Simulation summary

According to r²SCAN, Mg2Cu (Fddd) has an atomic volume of 17.7 Å³/atom. As measured, it has a volume of 18.22 Å³/atom (diffraction).